DFT results

HISS predicts that In4GaSb5 (R3m) (remark: doubtful) has a calculated smallest direct gap of 0.379 eV. In the lab, Ga0.2In0.8Sb (alloy, F-43m) shows a band gap of 0.23 eV (polycrystal, 300 K, electrical and optical).
r²SCAN+D3(BJ)-ATM gives K3HF2 (Immm) a volume of 19 Å³/atom.
SevenNet-l3i5 (machine-learned potential) gives Sr4SeTe3 (Cmmm) (remark: without LO-TO splitting) a highest zone-center phonon frequency of 140 cm-1.
PBEsol gives V6AlSn (Amm2) (remark: doubtful) an electron-phonon coupling constant λ of 0.531 and an electrons' mean free path at 300 K of 1.584 nm.
optPBE-vdW predicts that HgCP2 (P2_1/c) has a volume of 25 Å³/atom.
MACE-MPA-0 (machine-learned potential) predicts that YZrInGa (F-43m) (remark: doubtful: the cell is unstable against strain in DFT) has an elastic constant C11 of 57.72 GPa, an elastic constant C12 of 74.51 GPa and an elastic constant C44 of 19.87 GPa.
MS1 gives rhombohedral LaNiO3 (remark: doubtful: it includes the strain energy of another functional's geometry) a formation energy of -2.4 eV/atom.
r²SCAN+rVV10 gives Zr2TiSe3Te3 (P3m1) an elastic constant C33 of 37.88 GPa, an elastic constant C44 of 12.51 GPa and a Poisson's ratio (Hill average) of 0.214.
PBEsol predicts that cubic gallium arsenide (remark: without LO-TO splitting) has a highest zone-center phonon frequency of 262 cm-1. As measured, it has a highest zone-centre phonon of 268.2 cm⁻¹ (far-infrared ellipsometry).
PBEsol gives ScInSe2 (Amm2) (keeping the PrInSe2 lattice) (remark: without LO-TO splitting) a highest zone-center phonon frequency of 204 cm-1.
HSE06 predicts that Ti2Ge (I4/mcm) (remark: doubtful: it includes the strain energy of another functional's geometry) has a formation energy of -0.6 eV/atom.
HSEsol+SOC gives Ti3Nb3Ir2 (R32) a density of states within about 0.2 eV of the Fermi level of 0.527 states/eV per atom.
r²SCAN+D3(BJ) gives Zr3Ti3Ge2As (P-62m) (+2% isotropic strain within the (0001) plane) (remark: doubtful) an energy relative to the unstrained cell of 9.736 meV/atom.
r²SCAN gives rhombohedral aluminium fluoride a volume of 11 Å³/atom. In experiments on it, the volume is 10.92 Å³/atom (diffraction).
HSE06 gives K2ZnPbO4 (P2/m) (keeping the K2CdPbO4 lattice) (remark: without LO-TO splitting) a highest zone-center phonon frequency of 489 cm-1.
r²SCAN gives rock-salt MgSe (Fm-3m) (+1.2% uniaxial strain along [001]) a density of 4.178 g/cm³, a mean distance to the nearest neighbour of 2.724 Å, a shortest distance from Mg to its first shell of neighbours of 2.724 Å, a longest distance from Mg to its first shell of neighbours of 2.765 Å and a mean transverse strain of -0.269 %. Experimentally, unstrained MgSe (rock salt, Fm-3m) has a density of 4.21 g/cm³.